Simulation summary

AcSn₂Br₇ (space group Cc, monoclinic) was studied in r2SCAN+rVV10, where its atomic volume equals 32.0 Å³/atom.

Within r²SCAN, ThNi₃Ir₂ (space group Cmmm, orthorhombic) is found to have an atomic volume of 15.2 Å³/atom.

Na₂UF₈ (space group I4/mmm, tetragonal) was studied in r²SCAN, where its atomic volume equals 14.4 Å³/atom.

Within r²SCAN, Be₃Ti₅Ta₂N₉ (space group R3m, rhombohedral) is found to have an atomic volume of 9.0 Å³/atom.

Within r2SCAN+rVV10, Cs₃SnF₅ (space group Cmc2₁, orthorhombic) is found to have an atomic volume of 23.9 Å³/atom.

Li₄Ni₃F₁₂ (space group P-1, triclinic) was studied in r2SCAN+U, where its atomic volume equals 9.9 Å³/atom.

Within r²SCAN, Rb3ZnP2H (space group Cm) is found to have an atomic volume of 36.2 Å³/atom.

SrMgTiO₄ (space group Cmc2₁, orthorhombic) was studied in r²SCAN, where its atomic volume equals 11.5 Å³/atom.

KPd₃Pb₅ (space group P6/mmm, hexagonal) was studied in r²SCAN, where its atomic volume equals 26.6 Å³/atom.

ScO₂H (space group R-3m, rhombohedral) was studied in GGA-PBE, where its atomic volume equals 10.2 Å³/atom.

AgHg2InSe4 (space group I-4) was studied in r2SCAN+rVV10, where its atomic volume equals 28.3 Å³/atom.

Within r²SCAN, KCuGaO₃ (space group C2/c, monoclinic) is found to have an atomic volume of 13.5 Å³/atom.

Within r2SCAN+U, NiF3 (space group P21/c) is found to have an atomic volume of 11.0 Å³/atom.

Co₅S₄Br₂ (space group Pm, monoclinic) was studied in r2SCAN+rVV10, where its atomic volume equals 19.9 Å³/atom.

BiMgO₂Br (space group P2₁/m, monoclinic) was studied in vdW-DF3-opt2, where its atomic volume equals 19.5 Å³/atom.

Within r2SCAN+rVV10, LaBeCl₅ (space group C2/c, monoclinic) is found to have an atomic volume of 25.2 Å³/atom.

Li2TcBr6 (space group P312) was studied in r2SCAN+rVV10, where its atomic volume equals 24.9 Å³/atom.

VMnSb₄ (space group I422, tetragonal) was studied in r²SCAN, where its atomic volume equals 21.2 Å³/atom.

Within r2SCAN+U, La₂MnAlO₆ (space group Pmc2₁, orthorhombic) is found to have an atomic volume of 11.5 Å³/atom.

K₃Fe₈F₂₄ (space group C2, monoclinic) was studied in r2SCAN+U+rVV10, where its atomic volume equals 15.7 Å³/atom.

thallium tantalum selenide (space group I-43m, cubic) was studied in GGA-PBEsol, where its atomic volume equals 29.8 Å³/atom.

Within PBE0, BaPb2F6 (space group P321) is found to have an atomic volume of 17.1 Å³/atom.

W₃Re₂Si₃C (space group P6₃/mcm, hexagonal) was studied in r²SCAN, where its atomic volume equals 13.0 Å³/atom.

Within GGA-PBE, simple cubic barium bismuthate is found to have an atomic volume of 17.2 Å³/atom. In the lab, BaBiO3 (C2/m) shows a volume of 16.51 Å³/atom (diffraction).

barium tungstate (space group Cmc2₁, orthorhombic) was studied in r²SCAN, where its atomic volume equals 14.4 Å³/atom.

Within r2SCAN+rVV10, TlInSi₂Se₆ (space group Fdd2, orthorhombic) is found to have an atomic volume of 27.7 Å³/atom.

Within GGA-PBE, Y₃Cu₂ (space group P4/mbm, tetragonal) is found to have an atomic volume of 23.6 Å³/atom.

EuMgRuH₆ (space group F-43m, cubic) was studied in r²SCAN, where its atomic volume equals 9.8 Å³/atom.

Within GGA-PBEsol, PaOs₂Si₂ (space group I4/mmm, tetragonal) is found to have an atomic volume of 16.4 Å³/atom.

barium hydroxybromide (space group Pnma, orthorhombic) was studied in r²SCAN, where its atomic volume equals 21.9 Å³/atom.

SrLaFeO₄ (space group I4mm, tetragonal) was studied in r2SCAN+U, where its atomic volume equals 13.6 Å³/atom.

Within r²SCAN, K3VO4 (space group Pmn21) is found to have an atomic volume of 20.1 Å³/atom. Measurements on K3VO4 (I-42m) find a volume of 17.82 Å³/atom (diffraction).